formula & symmetry & system & method & remark & result & experiment \\
\hline
ordered Ga0.25Al0.75N & P-4m2, No. 115 & -2.4% biaxial strain in the (110) plane & TASK & - & effective mass of electrons 0.36 m₀ & - \\
ordered Sn0.5Ge0.5 & P63/mmc, No. 194 & - & PBE & - & crystallographic density Dx 6.353 g/cm³; mean NN distance 2.925 Å; a-axis length 4.093 Å; unit cell dimension c 6.895 Å; shortest interatomic distance involving Sn 2.925 Å & - \\
α-quartz SiO2 & P3221 & - & SevenNet-l3i5 (machine-learned potential) & - & volume 13.4 Å^3/atom & volume = 12.54 Å³/atom (diffraction) \\
Pb2CdS2Se & P3m1, No. 156 & - & LDA & - & volume 23.6 Å^3/atom & - \\
ordered SrHf0.5Ti0.5O3 & P4/mmm, No. 123 & +3% biaxial strain in the (110) plane & PBE & - & E(ε) − E(0) 24.94 meV/atom; mean in-plane stress (negative in compression) 9.395 GPa & - \\
YNb3C3 & P-6m2 & +1.5% biaxial strain in the (0001) plane & PET-OMAD-S (machine-learned potential) & doubtful: it relaxed to a cell whose proportions differ from the given one's by over 8% & volume 15.8 Å^3/atom & - \\
La2AsO2 & I4/mmm & - & LDA & - & theoretical E_gap 0.00 eV & - \\
CuCo2AlO4 & C2/m, No. 12 & at 3 GPa & PBE & - & a-axis length 11.64 Å; b-axis lattice constant 2.861 Å; unit cell dimension c 4.936 Å; crystallographic density Dx 5.556 g/cm³; mean NN distance 1.895 Å; d_min(Cu–first shell) 1.906 Å & - \\
Hf4ZrCN4 & R3m, No. 160 & - & SevenNet-l3i5 (machine-learned potential) & - & Hill-averaged shear modulus GH 129.9 GPa; polycrystalline Young's modulus (Hill) 333.9 GPa; elastic stiffness coefficient c11 430.4 GPa; elastic stiffness coefficient c12 174.1 GPa; elastic stiffness coefficient c13 183.2 GPa; elastic stiffness coefficient c33 393.8 GPa & - \\
beta-GaS & P63/mmc & +2% biaxial strain in the (0001) plane, other dimensions held & PBE+D3(BJ) & doubtful & E(ε) − E(0) 6.622 meV/atom & - \\
Cd3SSe2 & I4/mmm, No. 139 & - & PBE & doubtful & density of states within about 0.2 eV of the Fermi energy 0.132 states/eV per atom & - \\
ordered CdS0.25Se0.75 & P4/mmm, No. 123 & - & rev-vdW-DF2 & - & density of states within about 0.2 eV of the Fermi energy 0.264 states/eV per atom & - \\
HfZr2TiO8 & I-4 & - & PBEsol & doubtful & effective mass of electrons 2.73 m₀ & - \\
Co2Ni3Si10 & I4/mmm, No. 139 & -0.75% biaxial strain in the (001) plane & GFN1-xTB (tight binding) & - & volume 14.3 Å^3/atom & - \\
Pd3Pt3Si2 & Pmmm, No. 47 & - & PBEsol & - & density of states within about 0.2 eV of the Fermi energy 0.320 states/eV per atom & - \\
ZrV3N4 & Pm-3m & on the lattice of Hf3ZrN4 & PBEsol & - & magnetic moment 0.57 μ_B/atom & - \\
ordered Mg0.25Cd0.5Hg0.25Te & Pm, No. 6 & - & HSE06@PBE & - & theoretical E_gap 1.40 eV & - \\
WPt & P4/mmm, No. 123 & - & EAM (force field) & - & volume 16.6 Å^3/atom & - \\
Li2PbO3 & Cmc21, No. 36 & on the lattice of Li2GeO3 & HSE06@PBE & - & theoretical minimum direct energy gap 2.368 eV & - \\
ordered Si0.5Ge0.3Sn0.2 & R3m, No. 160 & -2.4% uniaxial strain along [0001] & r2SCAN & - & theoretical E_gap 0.00 eV & - \\
La2CdMoO6 & R-3, No. 148 & -3% biaxial strain in the (0001) plane & PBEsol & - & volume 13.3 Å^3/atom & - \\
Li2Pb & Fd-3m, No. 227 & - & PET-OMat-S (machine-learned potential) & - & Hill-averaged shear modulus GH 9.45 GPa; polycrystalline Young's modulus (Hill) 25.25 GPa; elastic stiffness coefficient c11 36.73 GPa; elastic stiffness coefficient c12 20.25 GPa; elastic stiffness coefficient c44 10.35 GPa & - \\
LaAlGe & I41md, No. 109 & - & r2SCAN & - & K0 76 GPa & - \\
β-Ge3N4 & P63/m, No. 176 & +1.6% uniaxial strain along [0001] & MACE-MPA-0 (machine-learned potential) & - & volume 12.7 Å^3/atom & - \\